Computed values

Task: estimate the HSE06 result for Ag2Sc2S3Se in C2 (-2% biaxial strain in the (001) plane).
Answer: theoretical electronic band gap 2.66 eV

Task: estimate the PBEsol result for rhombohedral SrGeS2 in R-3m.
Answer: heat of formation -1.14 eV atom⁻¹

Q: What does r2SCAN+SOC give for orthorhombic La2CuSi in Pmmm (remark: doubtful)?
A: The mean carrier speed at the Fermi energy is 3.581 10⁵ m/s.

Q: What does PBEsol give for tetragonal Cu2CdSiS4 in I-42m?
A: The elastic stiffness c33 is 104.7 GPa, the elastic stiffness c44 is 41.24 GPa, the ν (Hill average) is 0.339, the longitudinal wave velocity of the polycrystalline aggregate is 5.368 km s⁻¹, the polycrystalline transverse sound velocity is 2.651 km s⁻¹ and the Θ_D (elastic) is 334.2 K.

Task: estimate the r2SCAN+D3(BJ)-ATM result for C54 TiGe2 (+1% biaxial strain in the (100) plane).
Answer: V/N 15.9 Å^3/atom
Experiment gives unstrained TiGe2 (Fddd) a volume of 15.97 Å³/atom (diffraction).

Q: What does GFN1-xTB (tight binding) give for trigonal Ga4AlBAs6 in P3m1?
A: The bulk modulus is 68 GPa.

Task: estimate the r2SCAN result for tetragonal Gd3ZrO in P-4m2 (remark: doubtful: the cells may be in different spin or electronic states, so their differences needn't come from the stated change).
Answer: electronic DOS in a window of about ±0.4 eV centered on the Fermi energy 0.815 states/eV per atom and maximum site-projected spin moment 7.151 Bohr magnetons

Q: What does r2SCAN give for HgAt in F-43m?
A: The electronic DOS in a window of about ±0.2 eV centered on the Fermi energy is 0.709 states/eV per atom and the mean carrier speed at the Fermi energy is 4.319 10⁵ m/s.

Q: What does GW (G₀W₀@r2SCAN) give for rhombohedral TlInCl3 in R3?
A: The theoretical electronic band gap is 3.61 eV.

Task: estimate the vdW-DF3-opt1 result for W2RuPt in I4/mmm.
Answer: electronic DOS in a window of about ±0.2 eV centered on the Fermi energy 0.466 states/eV per atom and mean carrier speed at the Fermi energy 6.832 10⁵ m/s

Task: estimate the HSE06 result for Ca2ZnAl3 in R-3m.
Answer: electronic DOS in a window of about ±0.2 eV centered on the Fermi energy 0.436 states/eV per atom

Task: estimate the HSE06 result for monoclinic ordered GaAs0.2Sb0.8 in Cm.
Answer: theoretical direct gap E_g,dir 0.676 eV
Experiment gives GaAs0.2Sb0.8 (alloy, F-43m) a band gap of 0.68 eV (polycrystal, 300 K, optical).

Task: estimate the PET-OMAD-S (machine-learned potential) result for trigonal MgCd2S3 in P3m1.
Answer: V/N 24.0 Å^3/atom

Q: What does r2SCAN+rVV10 give for tetragonal AgBO2 in I-42d?
A: The V/N is 9.2 Å^3/atom.

Q: What does PBEsol+U give for stannite Cu2ZnSnSe4 (-2.4% uniaxial strain along [110], other dimensions held)?
A: The energy relative to the unstrained structure is 4.455 meV per atom and the applied uniaxial stress (σ > 0 for tension) is -2.659 GPa.

Q: What does LDA give for tetragonal Al2PtPd in P4/mmm?
A: The heat of formation is -0.93 eV atom⁻¹.

Q: What does r2SCAN+rVV10 give for monoclinic SrPb5Te6 in C2/m (+3% biaxial strain in the (010) plane)?
A: The V/N is 36.1 Å^3/atom.

Task: estimate the BEEF-vdW result for YCuSnSe2S in Cc.
Answer: V/N 24.6 Å^3/atom

Task: estimate the PET-OMat-S (machine-learned potential) result for trigonal ordered ZnS0.25Te0.75 in P3m1.
Answer: bulk modulus 46 GPa

Task: estimate the HISS result for delafossite CuAlO2 in R-3m.
Answer: theoretical electronic band gap 4.42 eV

Q: What does BLYP give for tetragonal LaSb2B2N in I4/mmm?
A: The electronic DOS in a window of about ±0.2 eV centered on the Fermi energy is 0.308 states/eV per atom.

Task: estimate the HSE12s result for monoclinic BaSrBi2O2Te3 in Cm (remark: doubtful).
Answer: hole effective mass (harmonic mean over directions) 0.274 m0

Task: estimate the MS-B86bl result for hexagonal CaPdP in P6_3/mmc.
Answer: theoretical electronic band gap 0.00 eV

Q: What does GFN1-xTB (tight binding) give for trigonal InAl2BAs4 in P3m1 (remark: without LO-TO splitting)?
A: The maximum zone-center phonon frequency (no LO-TO splitting) is 585 1/cm.

Task: estimate the r2SCAN result for rhombohedral Bi2Ga2AlSb5 in R3m.
Answer: V/N 34.5 Å^3/atom

Task: estimate the GLLB-SC result for In2CdF4 in I4/mmm (+1.2% biaxial strain in the (001) plane).
Answer: theoretical electronic band gap 1.67 eV

Task: estimate the r2SCAN result for hexagonal ZrAl2 in P6/mmm (-3% uniaxial strain along [1-100]) (remark: without LO-TO splitting).
Answer: maximum zone-center phonon frequency (no LO-TO splitting) 444 1/cm

Task: estimate the LDA result for tetragonal ordered IrIn0.5Ga0.5 in P4/mmm (remark: doubtful).
Answer: mean carrier speed at the Fermi energy 8.117 10⁵ m/s

Q: What does LDA give for tetragonal K2NiCl4 in P4/mmm?
A: The CBM effective mass is 1.09 m0.

Q: What does PET-MAD-S 1.6 (machine-learned potential) give for tetragonal Mg4ScAg in P4/mmm?
A: The V/N is 21.2 Å^3/atom.

Task: estimate the rev-vdW-DF2 result for cubic HfRu3B in Pm-3m (remark: without LO-TO splitting).
Answer: maximum zone-center phonon frequency (no LO-TO splitting) 648 1/cm

Q: What does LDA give for trigonal MgAg2Te2 in P-3m1?
A: The theoretical electronic band gap is 0.41 eV.